Simulation summary

Cs2HfBrI5 in I4mm
functional: r²SCAN
remark: doubtful
me*: 1.17 m_0

AgGaO2 in I-42d, -1.2% uniaxial strain along [110]
functional: HSE
atomic volume: 14 Å3/atom
expt.: unstrained AgGaO2 (Pna21): volume 13.59 Å³/atom (293 K, diffraction)

Ti6Ga2BC in Fm-3m
functional: r²SCAN
mass per unit volume: 5.078 g/cc
mean nearest-neighbour distance: 2.256 Å
length of lattice vector a: 8.377 Å
avg. distance from C to its 6 NNs: 2.074 Å
avg. distance from B to its 6 NNs: 2.114 Å

ZnHfF6 in R-3
functional: HSE
calculated minimum direct energy gap: 9.168 eV

Zn4SSe2Te in R3m
functional: HSE
calculated energy band gap: 1.3 eV

NaPbSb in P4/nmm
functional: GGA-PBEsol
atomic volume: 33 Å3/atom

Si3As4 in P-43m
functional: PET-OMAD-S (machine-learned potential)
atomic volume: 21 Å3/atom

Lu2In2GaN5 in R-3m
functional: GGA-PBEsol
remark: without LO-TO splitting
highest-frequency Γ mode without LO–TO splitting: 584 cm-1

Cr2IrAu5 in I4/mmm
functional: MACE-MPA-0 (machine-learned potential)
K0: 158 GPa

Nb3Te2 in I4/mmm
functional: rVV10
atomic volume: 23 Å3/atom

Ba3Y in Fm-3m
functional: MS2
calculated energy band gap: 0.0 eV

Au6LiAg in Cmmm, uniaxial strain ∥ [010]: +0.75%
functional: HSE
density of states within about 0.2 eV of the Fermi energy: 0.235 states/eV per atom
strain-induced change in total energy: 0.172 meV atom⁻¹
σ (uniaxial, tension positive): 0.339 GPa

Cu3PSe4 (copper selenophosphate) in P-43m
functional: TPSS
heat of formation: 0.0 eV per atom

Zr3HfCN3 in Amm2
functional: r²SCAN
density of states within about 0.2 eV of the Fermi energy: 0.269 states/eV per atom

Cu2Sn2AsBiSb2 in C2
functional: r²SCAN
average distance from the Cu site to its 4 nearest neighbors: 2.543 Å

3R-indium(II) selenide, uniaxial strain ∥ [1-100]: -1%
functional: r2SCAN+D3(BJ)
strain-induced change in total energy: 0.556 meV atom⁻¹
σ (uniaxial, tension positive): -0.599 GPa

B3PAsSb in Cm
functional: HLE17
me*: 0.33 m_0

Ni2Li in P-3m1
functional: GGA-PBEsol
density of states within about 0.4 eV of the Fermi energy: 1.237 states/eV per atom
spin polarization near the Fermi level: -43.22 %
highest Gamma-point phonon wavenumber of the calculated cell: 577.9 cm-1
maximum spin magnetic moment on a single atom: 0.405 Bohr magnetons

BaPd2Ge in R-3m
functional: LDA
atomic volume: 22 Å3/atom

wurtzite cadmium monosulfide in P6_3mc
functional: GGA-PBEsol
atomic volume: 25 Å3/atom
expt.: volume 25.12 Å³/atom (diffraction)

InB4N2As3 in R3m
functional: LDA
density of states within about 0.2 eV of the Fermi energy: 0.132 states/eV per atom

FrCdI2Cl in P4/mmm
functional: HSE
atomic volume: 39 Å3/atom

scheelite-type LuVO4 in I41/a
functional: WC
atomic volume: 11 Å3/atom
expt.: LuVO4 (I41/amd): volume 12.80 Å³/atom (298 K, diffraction)

La4SnSeS2 in I-4m2
functional: GGA-PBEsol
atomic volume: 28 Å3/atom